Simulation summary

ordered Mg0.2Zn0.8O (space group R3m), +1% biaxial strain parallel to (10-10)
functional: DFT-PBEsol
V/N: 12.0 A^3/atom

HfZr3O8 (space group Amm2), -1.5% biaxial strain in the (001) plane
functional: DFT-PBE
V/N: 11.2 A^3/atom

ordered AuCl0.5Br0.5 (space group P3m1)
functional: SevenNet-l3i5 (machine-learned potential)
remark: doubtful: it relaxed to a cell whose proportions differ from the given one's by over 8%
V/N: 28.1 A^3/atom

ordered Ge0.5Sn0.5O2 (space group P-3m1), under an applied pressure of 2 GPa
functional: SevenNet-0 (machine-learned potential)
V/N: 24.6 A^3/atom

ScTaO4 (space group P21), +1.5% biaxial strain in the (100) plane
functional: DFT-PBEsol
V/N: 11.0 A^3/atom

TmNi9Sn2 (space group P4/mbm)
functional: DFT-PBE
V/N: 13.5 A^3/atom

magnesite (MgCO3) (space group R-3c)
functional: DFT-PBE
V/N: 9.7 A^3/atom
expt.: volume = 9.31 Å³/atom (297 K, diffraction)

ScGe2SbS5 (space group P3m1)
functional: rev-vdW-DF2
V/N: 21.4 A^3/atom

SnGe2SiO8 (space group C2/m), -1.5% biaxial strain parallel to (001)
functional: MACE-MPA-0 (machine-learned potential)
V/N: 9.8 A^3/atom

ordered Sn0.875Si0.125 (space group P3m1)
functional: PET-MAD-S 1.6 (machine-learned potential)
V/N: 33.4 A^3/atom

In2Al5N7 (indium aluminum nitride) (space group I-4m2)
functional: PET-OMat-S (machine-learned potential)
V/N: 12.0 A^3/atom

tetragonal NiZn
functional: PET-OMat-S (machine-learned potential)
V/N: 12.0 A^3/atom
expt.: volume = 12.19 Å³/atom (diffraction)